Computed values

PBE0@PBE run on Y2Zr2O7 [Fd-3m], -0.8% biaxial strain in the (001) plane finished: calculated band gap = 5.31 eV
PBE run on Al1 As5 Ga6 P2 [Cm], uniaxially strained by +0.5% along [100] finished: lattice constant a = 17.56 Å, lattice constant b = 4.011 Å, lattice constant c = 9.823 Å, density = 4.569 g/cm³, mean distance to the nearest neighbour = 2.437 Å, shortest distance from Al to its first shell of neighbours = 2.394 Å
PET-OMat-S (machine-learned potential) run on O5 Ta1 V1 [P2₁/m], uniaxially strained by -1% along [100] finished: energy relative to the unstrained cell = 0.648 meV/atom, uniaxial stress, positive in tension = -1.672 GPa
PBE run on In2 N1 Sb1 [R3m] finished: density of states within about 0.2 eV of the Fermi level = 0.353 states/eV per atom
LDA run on AlGeSiO6 [P2] finished: density = 2.636 g/cm³, mean distance to the nearest neighbour = 1.655 Å, lattice constant a = 5.185 Å, lattice constant b = 5.902 Å, lattice constant c = 5.222 Å, β of the conventional cell = 118.1 °
HSE06@PBE run on Se1 Te1 W1, nanosheet, +1% uniaxial strain along the shortest lattice vector finished: electron affinity = 3.11 eV
PBE run on In1 Pt1 Ru1 Sb1 [Cm] finished: density of states within about 0.2 eV of the Fermi level = 0.480 states/eV per atom
PW91 run on Ge1 Ni1 Pd1 Si1 [Pmn2₁] finished: density of states within about 0.2 eV of the Fermi level = 0.297 states/eV per atom
rev-vdW-DF2 run on Mo2 Se1 Te7 W2 [P3m1], (0001) in-plane biaxial strain of -3%, no out-of-plane cell relaxation finished: mean distance to the nearest neighbour = 2.685 Å, shortest distance from Mo to its first shell of neighbours = 2.706 Å, longest distance from Mo to its first shell of neighbours = 2.709 Å
EAM (force field) run on WMo6 [R-3], -1% biaxial strain in the (0001) plane finished: volume = 15.5 Å³/atom
SCAN run on Hf1 O5 W1 [C2], (100) in-plane biaxial strain of +3.6%, no out-of-plane cell relaxation finished: electron effective mass = 2.23 m_e
PBEsol run on Fe [Fm-3m] (remark: doubtful) finished: density = 9.419 g/cm³, mean distance to the nearest neighbour = 2.406 Å, lattice constant a = 3.402 Å, mean distance from the Fe site to its 12 nearest neighbours = 2.406 Å [experimental value: Fe (Fm-3m): a = 3.577 Å (nanostructure); Fe (Im-3m): density 7897 kg/m³, or 7.897 g/cm³ (293 K, pure)]
PBEsol run on Fe3 Sb1 [Pm3̄m] finished: density = 8.979 g/cm³, mean distance to the nearest neighbour = 2.664 Å, lattice constant a = 3.768 Å, mean distance from the Sb site to its 12 nearest neighbours = 2.664 Å
MACE-MPA-0 (machine-learned potential) run on Mn1 P1 Sb1 Ta1 [P3m1], at 2 GPa finished: volume = 16.7 Å³/atom
HSE06@PBE run on Mg1 Se2 Zn1 [R3m], uniaxially strained by +3% along [0001] finished: calculated band gap = 2.52 eV
r2SCAN run on Hf2 Nb1 O6 [P3̄m1] finished: volume = 10.6 Å³/atom
MACE-MPA-0 (machine-learned potential) run on Hg1 Pb1 Ru4 [P6̄m2] (remark: without LO-TO splitting) finished: highest zone-center phonon = 207 cm-1
PBE run on HfIrSi2 [Pmma] finished: density = 11.09 g/cm³, mean distance to the nearest neighbour = 2.558 Å, lattice constant a = 7.435 Å, lattice constant b = 3.607 Å, lattice constant c = 4.767 Å, mean distance from the Ir site to its 6 nearest neighbours = 2.560 Å
r²SCAN+D3(BJ) run on In2Ga2Se3Te [R3m] finished: calculated smallest direct gap = 0.314 eV
optB88-vdW run on Al1 B3 N4 [Pmm2], at 4 GPa finished: electron effective mass = 0.69 m_e
PBEsol run on LaCeCu2Sn2 [P-6m2] finished: formation energy = -0.52 eV/atom
PBEsol run on Bi1 Sb1 Sn1 Te4, nanosheet, uniaxial ΔL/L_0 = +1% along the in-plane direction orthogonal to a shortest lattice vector finished: electron affinity = 4.44 eV
optB88-vdW run on Hf1 S4 Ti1, nanosheet finished: ionization potential = 6.45 eV
PBE run on In4 S3 Se3 [R32] finished: volume = 24.8 Å³/atom
PBE run on lithium hexafluorostannate [P3̄1m], uniaxially strained by -0.5% along [112̄0] finished: static dielectric constant = 7.9
PBEsol run on Ge2SnO4 [Pbam] finished: formation energy = -1.40 eV/atom
PBE+D3(BJ) run on Al1 Ga1 S1 Se1 [P3m1], biaxially strained by +1.2% in the (0001) plane finished: energy relative to the unstrained cell = 2.322 meV/atom, mean in-plane stress, positive in tension = 1.409 GPa
PBEsol run on Bi1 Li2 Nb1 O6 [R3], uniaxially strained by +1% along [0001] finished: lattice constant a = 5.206 Å, lattice constant c = 14.15 Å, density = 6.177 g/cm³, mean distance to the nearest neighbour = 1.970 Å, shortest distance from O to its first shell of neighbours = 1.928 Å, longest distance from O to its first shell of neighbours = 2.354 Å
PBEsol run on As1 Cd2 Cl1 [P3m1], at 4.5 GPa finished: lattice constant a = 4.521 Å, lattice constant c = 5.452 Å, density = 5.767 g/cm³, mean distance to the nearest neighbour = 2.610 Å, shortest distance from Cl to its first shell of neighbours = 2.610 Å, longest distance from Cl to its first shell of neighbours = 2.724 Å
PET-OMat-S+D3(BJ) (machine-learned potential) run on Bi1 S3 Sb1 [R3m] (remark: without LO-TO splitting) finished: highest zone-center phonon = 277 cm-1
EAM (force field) run on Ni1 W2 [Fm3̄m] finished: volume = 16.9 Å³/atom
PBEsol run on Al8C3Sn3 [C2/m], at 5 GPa finished: lattice constant a = 21.37 Å, lattice constant b = 3.207 Å, lattice constant c = 6.999 Å, density = 4.412 g/cm³, mean distance to the nearest neighbour = 2.121 Å, shortest distance from Sn to its first shell of neighbours = 2.600 Å